| crystal | symmetry | case | method | remark | result | experiment |
|---|---|---|---|---|---|---|
| PbZrO2Se | P4/mmm | at 12 GPa | DFT-PBE | - | electron effective mass 0.13 m_e | - |
| zinc-blende AlN | - | - | PW91 | - | hole mass (harmonic mean over directions) 0.659 m_e | - |
| In3GaP2As2 | #8 | uniaxially strained by -1% along [010] | DFT-r2SCAN | - | energy relative to the unstrained cell 0.782 meV/atom; uniaxial stress, positive in tension -0.957 GPa | - |
| κ-Fe3AlC | - | - | DFT (LDA) | - | computed band gap 0.0 eV | - |
| TaWTe8 | P422 | -1.5% uniaxial strain along [001] | DFT-r2SCAN | - | density of states within about 0.2 eV of the Fermi level 0.324 states/eV per atom | - |
| Ti5SnN6 | #12 | +3% biaxial strain parallel to (001) | DFT-PBE | - | density of states within about 0.4 eV of the Fermi level 0.526 states/eV per atom; energy relative to the unstrained cell 25.62 meV/atom; mean in-plane stress, positive in tension 12.52 GPa | - |
| MoTeSe | R3m | - | optB88-vdW | - | computed band gap 0.7 eV | - |
| ReMo3Te8 | #44 | - | revTPSS | - | density of states within about 0.4 eV of the Fermi level 0.234 states/eV per atom | - |
| NiIn2O4 | Fd-3m | - | DFT-r2SCAN | - | formation energy -1.4 eV/atom | - |
| GeSiO3 | Amm2 | - | SevenNet-0 (machine-learned potential) | - | formation energy -1.9 eV/atom | - |
| rock-salt AgBr | #225 | at 2 GPa | GW (G₀W₀@PBE) | - | computed smallest direct gap 3.819 eV | AgBr (phase not stated) at ambient pressure: smallest direct gap = 4.44 eV (4.2 K, exciton peak plus binding energy, optical absorption) |
| HfSe2 | - | atomically thin sheet | DFT-HSE06 | - | computed smallest direct gap 2.239 eV | - |
| YScInN3 | #156 | +1.6% biaxial strain parallel to (10-10) | PET-OMat-S (machine-learned potential) | - | volume 13 Å³/atom | - |
| fluorite-type CoSi2 | - | - | MS2 | - | volume 13 Å³/atom | volume = 12.87 Å³/atom (diffraction) |
| Sn4Si3C | P3m1 | - | GFN1-xTB (tight binding) | - | volume 23 Å³/atom | - |
| ScGa2AlO6 | #8 | - | MACE-MPA-0 (machine-learned potential) | - | lowest optical phonon at the zone centre (negative if imaginary) 91.85 cm⁻¹ | - |
| ReSeTe | - | atomically thin sheet | DFT (LDA) | doubtful | density of states within about 0.2 eV of the Fermi level 0.916 states/eV per atom | - |
| Mn3Ni20P6 | #225 | - | DFT-PBE | - | largest spin moment on one atom 3.980 μB | - |
| Hf2GeSiTe2 | P-4m2 | - | DFT-PBEsol | - | formation energy -0.8 eV/atom | - |
| 3R-CaGe2 | #166 | - | DFT-r2SCAN | - | volume 24 Å³/atom | - |
| Mg4ZnSe5 | C2/m | - | MACE-MPA-0 (machine-learned potential) | without LO-TO splitting | highest zone-center phonon 255 cm-1 | - |
| MnI2 | - | atomically thin sheet | DFT-r2SCAN | not the ground state | computed band gap 1.9 eV | - |
| delta-MoN | #186 | - | revTPSS | - | density of states within about 0.4 eV of the Fermi level 0.380 states/eV per atom | - |
| Ta4C3Si | #194 | - | PET-MAD-S 1.6 (machine-learned potential) | - | lowest optical phonon at the zone centre (negative if imaginary) 44.83 cm⁻¹ | - |
| ZrNF | #131 | - | SevenNet-0 (machine-learned potential) | - | energy relative to the F-43m order 150.6 meV/atom | - |
| Cs2RbAsBr6 | #225 | +1.5% biaxial strain parallel to (001) | DFT-PBEsol | - | volume 40 Å³/atom | - |
| SrTiO3 | #221 | in the SrZrO3 lattice | DFT-PBEsol | - | lowest optical phonon at the zone centre (negative if imaginary) -351.4 cm⁻¹ | - |
| Hg3S2Se | #8 | - | PBEsol+D3(BJ) | doubtful: it includes the strain energy of another functional's geometry | formation energy -0.2 eV/atom | - |
| α-quartz GeO2 | P3221 | +1.5% uniaxial strain along [1-100], other dimensions held | DFT-PBEsol | without LO-TO splitting | highest zone-center phonon 904 cm-1 | unstrained GeO2 (P3121): highest zone-centre phonon = 960 cm⁻¹ (Raman) |
| Zn2GaAl3O8 | Cm | +1% uniaxial strain along [010] | DFT-PBEsol | doubtful | hole mass (harmonic mean over directions) 1.486 m_e | - |
| PbB2SiO6 | R-3 | - | MACE-MPA-0 (machine-learned potential) | - | shear modulus (Hill average) 65.71 GPa; Young's modulus (Hill average) 170.9 GPa; elastic constant C11 331.8 GPa; elastic constant C12 83.66 GPa; elastic constant C13 99.52 GPa; elastic constant C33 147.6 GPa | - |
| LuSe | #194 | - | DFT (LDA) | - | volume 21 Å³/atom | LuSe (Fm-3m): volume = 21.67 Å³/atom (diffraction) |